rutile titania, under biaxial strain of +3% in the (100) plane, other dimensions fixed / PBE0 / computed energy gap 4.0 eV [measured: unstrained TiO2 (rutile, P42/mnm): band gap = 3.0 eV (direct)]
CaMnZn [P4/nmm] / DFT (PBEsol) / atomic volume 20 Å³/atom
tetragonal PbSrHf2O6 [P4/mmm] / DFT (PBEsol) / formation energy -3.0 eV per atom
hexagonal ordered Ge1.5Si1.5N4 [P-6] / rev-vdW-DF2 / m_e* 0.36 mₑ
W2MoSi6 [C222], -1% biaxial strain in the (001) plane / DFT (LDA) (remark: doubtful: it includes the strain energy of another functional's geometry) / strain energy per atom 0.025 meV atom⁻¹
orthorhombic ordered GeTe0.5Se0.5 [Pmc21] / GLLB-SC / m_e* 0.22 mₑ
trigonal Sn3Si2C3 [P3m1] / PET-OMat-S (machine-learned potential) / atomic volume 18 Å³/atom
hexagonal LaCoAs [P63/mmc] / DFT (PBE) / atomic volume 21 Å³/atom
cubic Laves phase ZrV2, (001) in-plane biaxial strain of -2.4% / DFT (r2SCAN) / atomic volume 16 Å³/atom [measured: unstrained ZrV2 (Fd-3m): volume = 17.23 Å³/atom (diffraction)]
orthorhombic Sc3RuC4 [Immm] / DFT (PBEsol) / formation energy -0.6 eV per atom
MgAgAs-type TiPtGe, (111) in-plane biaxial strain of +1% / RPBE / lowest zone-center optical phonon frequency (negative if imaginary) 179.4 cm⁻¹
orthorhombic PbSnO3 (lead metastannate) [Amm2] / TPSS / computed lowest direct band-gap energy E_dir 2.025 eV [measured: PbSnO3 (Fd-3m): band gap = 2.8 eV (powder, UV-vis diffuse reflectance)]
rhombohedral SrFe2HfO6 [R32] / PET-OMat-S (machine-learned potential) (remark: not the ground state; without LO-TO splitting) / highest-frequency Γ mode without LO–TO splitting 700 cm⁻¹
orthorhombic Hf3TaSi8 [C222] / PET-OMat-S (machine-learned potential) / K_0 146 GPa
rhombohedral bismuth triselenide [R-3m] / revPBE+D3(BJ) / elastic constant C44 40.89 GPa / ν_H 0.241
tetragonal YGaN2 [P4/mmm] / AM05 / formation energy -0.7 eV per atom
tetragonal ordered Mn3Sn0.5Ge0.5 [P4/mmm] / DFT (PBE) (remark: not the ground state) / density of states N(E) averaged over approximately E_F ± 0.2 eV 1.071 states/eV per atom / near-E_F spin polarization -4.12 % / largest on-site spin moment 2.170 μB
rhombohedral MgI2 (magnesium iodide) [R-3m], (0001) in-plane biaxial strain of -1.5% / PBE+D3(BJ) / out-of-plane strain normal to (0001) 0.791 %
33R-silicon carbide / DFT (r2SCAN) / atomic volume 10 Å³/atom [measured: SiC (P3m1): volume = 10.33 Å³/atom (diffraction)]
rhombohedral Li8CrO6 [R-3] / PBE+U / total magnetic moment per atom 0.1 μB/atom
cubic Co3Fe [Pm-3m] / r2SCAN+rVV10 / total magnetic moment per atom 2.0 μB/atom
tetragonal TiTaRu2 [P4/mmm] / PET-OMat-S (machine-learned potential) / G_H 73.68 GPa / Hill Young's modulus E_H 199.3 GPa / elastic constant C11 327.2 GPa / elastic constant C12 153.7 GPa / elastic constant C13 194.4 GPa / elastic constant C33 288.6 GPa
monoclinic CoNiSi4 [C2/m] / DFT (PBEsol) / density of states N(E) averaged over approximately E_F ± 0.4 eV 0.200 states/eV per atom
spinel cadmium aluminum selenide / PET-OMAD-S (machine-learned potential) / atomic volume 23 Å³/atom [measured: CdAl2Se4 (I-4): volume = 25.20 Å³/atom (diffraction)]
K2CuSbBr6 [Fm-3m] / DFT (r2SCAN) / atomic volume 32 Å³/atom
VW2Ge3Si3 [Cm], -3% biaxial strain in the (001) plane / DFT (PBEsol) / maximum distance from Ge to its first-shell neighbors 2.719 Å / out-of-plane strain normal to (001) 1.215 %
AuCuSn2 [P-31m] / LAK / density of states N(E) averaged over approximately E_F ± 0.4 eV 0.297 states/eV per atom
Mg2ZnO3 [P-3m1], +1.5% biaxial strain in the (0001) plane / DFT (PBEsol) / lowest zone-center optical phonon frequency (negative if imaginary) 133.8 cm⁻¹ / ε_∞ (isotropic average) 3.769 / n_∞ (orientational average) 1.941 / optical anisotropy Δn (n_e − n_o) -0.031
tetragonal ordered SrTi0.5Zr0.5O3 [P4/mmm] / DFT (r2SCAN) / atomic volume 13 Å³/atom
hexagonal LuNi5 [P6/mmm] / DFT (LDA) / density of states N(E) averaged over approximately E_F ± 0.2 eV 1.281 states/eV per atom / largest on-site spin moment 0.000 μB
cubic ordered Sn0.125Si0.375Ge0.5 [P-43m] / DFT (PBEsol) (remark: doubtful: the gap is so narrow that the bands may be inverted) / hole conductivity effective mass (directional harmonic mean) 0.107 mₑ
triclinic ordered In0.5Al0.5As0.5Sb0.25P0.25 [P1], ordering with P1 symmetry, 56% of pairs unlike / DFT (PBE) / configurational energy (Pm ordering taken as zero) -1.792 meV atom⁻¹